Simulation summary

According to r2SCAN, Ta4Ir5Ga in P2/m has a volume per atom of 16 Å^3/atom. At the r2SCAN level, tetragonal Ti2CuHg in P4mm shows a volume per atom of 16 Å^3/atom. At the r2SCAN level, Hf3Pd2CuInSn2 in P3m1 shows a volume per atom of 21 Å^3/atom. According to r2SCAN, orthorhombic AlZr3Si2S3 in Pmmn has a volume per atom of 17 Å^3/atom. According to r2SCAN+rVV10, rhombohedral Sr14Sn3As12 in R3 has a volume per atom of 29 Å^3/atom. As measured, SiO2 (P3221) has a volume of 12.56 Å³/atom (298 K, diffraction). At the r2SCAN level, rhombohedral silicon dioxide in R-3 shows a volume per atom of 17 Å^3/atom. At the r2SCANh level, triclinic Sr23AgW7TcO48 in P-1 shows a volume per atom of 15 Å^3/atom. At the r2SCAN level, orthorhombic TaPd4PtAu4 in Cmmm shows a volume per atom of 16 Å^3/atom. At the r2SCAN level, cubic TiMn in Pm-3m shows a volume per atom of 14 Å^3/atom. Measurements on WSi2 (I4/mmm) find a volume of 13.48 Å³/atom (diffraction). According to r2SCAN, orthorhombic tungsten silicide in C222 has a volume per atom of 13 Å^3/atom. When SrSO4 (Pnma) is measured, the volume is 12.83 Å³/atom (diffraction). At the r2SCAN level, SrSO4 in P21/c shows a volume per atom of 13 Å^3/atom. At the r2SCAN level, orthorhombic NiVO3 in Cmcm shows a volume per atom of 13 Å^3/atom. According to r2SCAN, monoclinic WPtAg in P2/m has a volume per atom of 16 Å^3/atom. At the r2SCAN+rVV10 level, triclinic In15B2As15S62F2 in P1 shows a volume per atom of 25 Å^3/atom. According to r2SCAN+U, monoclinic K3Mo2O8 in C2/m has a volume per atom of 17 Å^3/atom. At the r2SCAN level, triclinic Si4B4O7N4H2 in P-1 shows a volume per atom of 13 Å^3/atom.